First-principles data

| formula | space group | system | method | remark | result | measured |
|---|---|---|---|---|---|---|
| cubic tellurium | Pm-3m, no. 221 | - | vdW-DF-cx | - | atomic volume 32.4 A^3/atom | Te (P3221): volume 33.77 Å³/atom (diffraction) |
| CoAgGaSb | Pmn21 | - | r²SCAN+rVV10 | - | average DOS within approximately ±0.2 eV of the Fermi level 0.579 states/eV per atom | - |
| AlB7N8 | Fmm2 | at 0.5 GPa | GFN1-xTB (tight binding) | doubtful | direction-averaged hole mass mh (harmonic mean) 1.025 mₑ | - |
| ScLaAl2O6 | P-3m1 | - | PBE | - | C13 144.4 GPa; C33 265.1 GPa; C44 115.7 GPa; ν_VRH 0.320; polycrystalline longitudinal sound velocity 7.468 km s⁻¹; transverse sound velocity vt of the polycrystalline aggregate 3.847 km s⁻¹ | - |
| hexagonal Fe5La | P6/mmm, no. 191 | - | PET-OMat-S (machine-learned potential) | - | min. optical phonon freq. at Γ (imag. as negative) 87.52 cm⁻¹ | - |
| PtTaS3Se | - | isolated sheet | PBE | doubtful | work function φ 4.89 eV | - |
| monoclinic Cr2Ti5N7 | C2/m, no. 12 | C2/m chemical order, 48% hetero-pairs | PBEsol | - | enthalpy of formation -1.56 eV per atom | - |
| tetragonal titanium dioxide | P4_2/nmc, no. 137 | in the unit cell of ZrO2 | GW (G₀W₀@PBE) | - | calculated Eg (direct) 3.022 eV | unstrained TiO2 (anatase, I41/amd): smallest direct gap 3.5 eV |
| CuSnO3 | C2/m | - | MACE-MPA-0 (machine-learned potential) | - | atomic volume 13.4 A^3/atom | - |
| YScTa2Ga4As4 | C222 | - | PBEsol | - | lattice parameter a 8.833 Å; b lattice parameter 9.059 Å; c-axis length 5.153 Å; ρ_calc 8.652 g/cm3; mean NN distance 2.686 Å; shortest Y–X distance (X in the first shell) 2.764 Å | - |
| cubic antimony | Im-3m, no. 229 | - | r²SCAN+D3(BJ) | - | atomic volume 26.2 A^3/atom | Sb (R-3m): volume 30.14 Å³/atom (diffraction) |
| RuNi2Sn | Fm-3m | - | SevenNet-l3i5 (machine-learned potential) | - | enthalpy of formation -0.01 eV per atom | - |
| trigonal Al10WTa | P312, no. 149 | - | EAM (force field) | - | min. optical phonon freq. at Γ (imag. as negative) 35.88 cm⁻¹ | - |
| gray tin (tin) | - | at 1.5 GPa | PBE | - | average DOS within approximately ±0.2 eV of the Fermi level 0.036 states/eV per atom | - |
| monoclinic Al3InZn2O8 | Cm, no. 8 | +1% uniaxial deformation along [100] | PBE | doubtful | direction-averaged hole mass mh (harmonic mean) 2.000 mₑ | - |
| Cd3MgS2Se2 | Cmm2 | - | r²SCAN | - | direction-averaged hole mass mh (harmonic mean) 0.398 mₑ; shear modulus (VRH average) 16.72 GPa; polycrystalline Young's modulus (Hill) 45.58 GPa; ν_VRH 0.363; polycrystalline longitudinal sound velocity 4.109 km s⁻¹ | - |
| SrHfTe6 | - | sheet, +2% biaxial strain in its plane | PBEsol | - | mean NN distance 3.078 Å; height difference Δz between the highest and lowest atoms 9.012 Å; shortest Te–X distance (X in the first shell) 2.902 Å; maximum first-shell bond length around tellurium 3.760 Å | - |
| simple cubic Ge | Pm-3m | - | PBE | - | average DOS within approximately ±0.2 eV of the Fermi level 0.484 states/eV per atom; avg. Fermi velocity vF 14.10 10⁵ m/s; shear modulus (VRH average) 23.50 GPa; polycrystalline Young's modulus (Hill) 63.24 GPa; C11 145.8 GPa; C12 29.32 GPa | Ge (Fd-3m): shear modulus 52 GPa (300 K, sqrt(C44(C11-C12)/2) from single-crystal constants), Young's modulus 130 GPa |
| monoclinic InSc5N6 | C2/m, no. 12 | - | PBEsol | - | direction-averaged hole mass mh (harmonic mean) 0.496 mₑ | - |
| trigonal Cd4SeTe3 | P3m1, no. 156 | (0001) in-plane biaxial strain of +2%, no out-of-plane cell relaxation | r²SCAN | - | effective mass of electrons 0.09 mₑ | - |
| Hg5STe4 | R3m | - | PBE | - | enthalpy of formation -0.13 eV per atom | - |
| cubic TlGeI3 | Pm-3m, no. 221 | - | LDA | - | min. optical phonon freq. at Γ (imag. as negative) -34.18 cm⁻¹ | - |
| AlSc4N5 | I4/m | +0.75% uniaxial strain along [001] | PBEsol | - | lattice parameter a 6.936 Å; c-axis length 4.462 Å; ρ_calc 4.283 g/cm3; mean NN distance 2.152 Å; shortest Sc–X distance (X in the first shell) 2.180 Å; maximum first-shell bond length around scandium 2.261 Å | - |
| monoclinic VHfSe4 | P2/m, no. 10 | - | PBE | doubtful: it includes the strain energy of another functional's geometry | enthalpy of formation -0.96 eV per atom | - |
| rock-salt germanium carbide | Fm-3m, no. 225 | - | PBEsol | - | average DOS within approximately ±0.2 eV of the Fermi level 0.421 states/eV per atom; avg. Fermi velocity vF 6.986 10⁵ m/s; relative energy E_rel (reference: P3m1 structure) 783.3 meV per atom | - |
| Ga2Al3NP4 | Cm | -0.5% biaxial strain in the (100) plane | PBEsol | - | atomic volume 17.8 A^3/atom | - |
| trigonal Ga3InSe4 | P3m1, no. 156 | (0001) plane strained biaxially by -0.5% | SevenNet-l3i5+D3(BJ) (machine-learned potential) | without LO-TO splitting | highest Γ-point phonon frequency 281 cm⁻¹ | - |
| B32 lithium aluminide | - | - | PBEsol | without LO-TO splitting | highest Γ-point phonon frequency 370 cm⁻¹ | - |
| NaLiAl2O4 | Pc | +2% biaxial strain in the (100) plane | revPBE+D3(BJ) | - | calculated band gap 4.02 eV | - |
| monoclinic Hf3Zr4N7 | C2/m, no. 12 | - | WC | - | average DOS within approximately ±0.4 eV of the Fermi level 0.298 states/eV per atom | - |
| K2PtC2 | P-3m1 | - | r²SCAN | - | atomic volume 23.7 A^3/atom | - |
| rhombohedral Ga5InAs6 | R3, no. 146 | - | PBEsol+D3 | doubtful: it includes the strain energy of another functional's geometry | enthalpy of formation -0.29 eV per atom | - |